Simulation summary

KInSe2 [C2/c] by rev-vdW-DF2 -> unit-cell edge length a 11.505 angstrom, lattice constant b 11.498 angstrom, lattice constant c 15.698 angstrom, β 100.54 °
K2EuSiSe5 [P2_1/c] by revPBE -> unit-cell edge length a 11.968 angstrom, lattice constant b 10.242 angstrom, lattice constant c 9.210 angstrom, β 91.06 °
NaYbP2S6 [P-1] by vdW-DF2 -> cell volume per atom 24.5 Å^3/atom
alpha-MgH2 [P42/mnm] by OFR2 -> cell volume per atom 9.9 Å^3/atom [measured: volume 10.27 Å³/atom (diffraction)]
Ba3MgTa2O9 [P-3m1] by r2SCAN -> ε(0) 27.1 [measured: static permittivity 25 (ceramic, at 10.5 GHz)]
In4(P2S6)3 [P2_1/c] by PBE+D3 -> unit-cell edge length a 6.771 angstrom, lattice constant b 10.520 angstrom, lattice constant c 18.195 angstrom, β 107.46 °
NaCl-type ytterbium monophosphide by r²SCAN+D4 -> unit-cell edge length a 5.588 angstrom [measured: a = 5.555 Å (NaCl type)]
layered cesium antimony iodide by HSE06+D3 -> calculated Eg^dir 1.80 eV
wurtzite gallium(III) nitride by PBE+D3 -> ΔHf -0.54 eV/atom [measured: formation enthalpy -130 kJ/mol (a quantity whose measured values have been debated)]
Ba4Cu3Ge20 [Pm-3n] by r2SCAN -> cell volume per atom 22.6 Å^3/atom [measured: volume 22.53 Å³/atom (diffraction)]
CsCl-type thallous bromide [Pm-3m] by vdW-DF-cx -> unit-cell edge length a 3.930 angstrom [measured: a = 3.97 Å (cubic)]
TlAsSe2 [P2_1/c] by PBE+D3 -> unit-cell edge length a 6.213 angstrom, lattice constant b 23.563 angstrom, lattice constant c 12.356 angstrom, β 108.39 °
LuLF [I4_1/a] by r²SCAN0 -> elastic constant C33 190 GPa, elastic constant C44 45.5 GPa, elastic constant C66 24.5 GPa
inverse spinel magnesium ferrite [Imma] by PBE+U -> ε(0) 16.7 [measured: MgFe2O4 (spinel, Fd-3m): static permittivity 9.66 (real part at 4.55 GHz)]
1T-tin(IV) selenide by BEEF-vdW -> cell volume per atom 29.7 Å^3/atom [measured: volume 25.73 Å³/atom (diffraction)]
Ba4Ge3S9Cl2 [P63] by LDA -> unit-cell edge length a 9.577 angstrom, lattice constant c 11.817 angstrom [measured: a = 9.82, c = 12.054 Å (hexagonal)]
Mn4Nb2O9 [P-3c1] by r²SCAN+D4 -> cell volume per atom 11.4 Å^3/atom [measured: volume 11.74 Å³/atom (diffraction)]
rock-salt rubidium chloride [Fm-3m] by r²SCAN0 (remark: of the electrons alone, at long wavelengths) -> refractive index n 1.48, linear birefringence 0.000 [measured: refractive index 1.5016 (rock-salt, at 486 nm)]
Bi4GeTe7 [P-3m1] by BLYP (remark: it relaxed far from the starting structure) -> unit-cell edge length a 4.532 angstrom, lattice constant c 38.200 angstrom [measured: a = 4.36 Å (GeSb4Te7 type, trigonal)]
NaInTe2 [I4/mcm] by HSE06+D3 -> calculated band gap 1.29 eV
spinel manganese thiochromite by vdW-DF3-opt2 -> ΔHf -0.75 eV/atom
LuNiC2 [Amm2] by revPBE -> unit-cell edge length a 3.508 angstrom, lattice constant b 4.512 angstrom, lattice constant c 5.989 angstrom [measured: a = 3.447, b = 4.473, c = 5.979 Å (orthorhombic CeNiC2-type, Amm2 setting, powder XRD, on the paper's own axes)]
scheelite-type barium tungstate [I4_1/a] by LAK -> unit-cell edge length a 5.675 angstrom, lattice constant c 12.757 angstrom [measured: a = 5.613, c = 12.72 Å (tetragonal)]
Cr2O3 [R-3c] by vdW-DF2 (remark: without LO-TO splitting) -> highest optical phonon frequency at Γ 598 1/cm
rock-salt rubidium fluoride [Fm-3m] by PBE0 (remark: without LO-TO splitting) -> highest optical phonon frequency at Γ 140 1/cm [measured: highest zone-centre phonon 156 cm⁻¹ (far-infrared reflection)]
Ti5Si3 [P63/mcm] by r²SCAN+D3 -> net magnetic moment μ 0.00 Bohr magnetons per atom
cubic indium sesquioxide by MACE-MPA-0 (a learned potential that was trained on PBE), at its own relaxed structure and not DFT's -> cell volume per atom 13.7 Å^3/atom [measured: volume 12.94 Å³/atom (diffraction)]
NbI5 [P-1] by r²SCAN+D4 -> ΔHf -0.54 eV/atom [measured: NbI5 (phase not stated): formation enthalpy -268.6 kJ/mol (298 K)]
monazite cerium orthophosphate by revTPSS -> cell volume per atom 12.6 Å^3/atom [measured: volume 12.48 Å³/atom (diffraction)]
Pd [Fm-3m] by RPBE -> cell volume per atom 15.8 Å^3/atom [measured: volume 14.71 Å³/atom (diffraction)]
InSb2Se4Br [C2/m], geometry optimized at the r²SCAN+rVV10 level by G0W0@HSE06 -> calculated Eg^dir 1.93 eV [measured: band gap 1.35 eV (UV-vis diffuse reflectance)]
CuHg(SeO3)2 [P21/c] by r²SCAN+U (remark: in its own antiferromagnetic order) -> net magnetic moment μ 0.00 Bohr magnetons per atom